r2SCAN+rVV10 predicts that barium monoferrite (Fe2BaS4) (space group I4/m, No. 87) has a formation energy of -1.17 eV per atom.
r2SCAN gives ZnIr2Fe (space group Fm-3m, No. 225) a formation energy of -0.24 eV per atom.
r2SCAN gives NpCe3O8 (space group R-3m, No. 166) a formation energy of -3.71 eV per atom.
r2SCAN gives Rb(ClO4)Ne (space group Cmcm) a formation energy of -0.60 eV per atom.
r2SCAN+U+rVV10 predicts that FeCl3 (space group Fddd) has a formation energy of -1.05 eV per atom. When FeCl3 (trigonal, R-3) is measured, the formation enthalpy is -397 kJ/mol.
r2SCAN gives YOs2 (space group Fd-3m) a formation energy of -0.28 eV per atom. Experimentally, YOs2 (P63/mmc) has a formation enthalpy of -74.4 kJ/mol (powder, direct synthesis calorimetry at 1473 K).
r2SCAN+U+rVV10 predicts that MnCoZn2O4 (space group Pm, No. 6) has a formation energy of -1.62 eV per atom.
r2SCANh predicts that BeLi2F4 (space group I-42m, No. 121) has a formation energy of -3.30 eV per atom. In experiments on BeLi2F4 (R-3), the formation enthalpy is -2274 kJ/mol (298 K).
r2SCAN predicts that KNiO2 (space group I-42d) has a formation energy of -1.27 eV per atom.
r2SCAN+rVV10 gives PdBaF4 (space group Cmc21, No. 36) a formation energy of -2.83 eV per atom.
r2SCAN predicts that Pt3Y2Si (space group Pc, No. 7) has a formation energy of -1.28 eV per atom.
PBE gives NdTeI (space group R-3m, No. 166) a formation energy of -1.34 eV per atom.
r2SCAN predicts that Ni5O8 (space group C2/m, No. 12) has a formation energy of -1.02 eV per atom.
r2SCAN predicts that W3NbB4 (space group P4/mmm, No. 123) has a formation energy of -0.28 eV per atom.
r2SCAN gives Ag5SbS4 (space group Cmc21, No. 36) a formation energy of -0.18 eV per atom.
PBE predicts that ScSI (space group P3m1) has a formation energy of -1.59 eV per atom.
r2SCAN+rVV10 gives Bi2Ba (space group Cmcm, No. 63) a formation energy of -0.79 eV per atom.
r2SCAN gives OsRuTe4 (space group P21/c, No. 14) a formation energy of -0.27 eV per atom.
r2SCAN gives Mn3Rh3Ir2 (space group Cmmm) a formation energy of -0.30 eV per atom.
r2SCAN gives TlLu3B (space group Pm-3m, No. 221) a formation energy of -0.35 eV per atom.
r2SCAN+U gives Mo2Sm2O7 (space group I41/a, No. 88) a formation energy of -2.93 eV per atom.
r2SCAN+rVV10 predicts that Tc2MoV2Cl15 (space group C2, No. 5) has a formation energy of -1.35 eV per atom.
HSE06 predicts that K2O (space group I41/amd, No. 141) has a formation energy of -0.91 eV per atom. As measured, K2O (cubic, Fm-3m) has a formation enthalpy of -363 kJ/mol.
r2SCAN gives FeRbF4 (space group P4/mmm, No. 123) a formation energy of -2.81 eV per atom.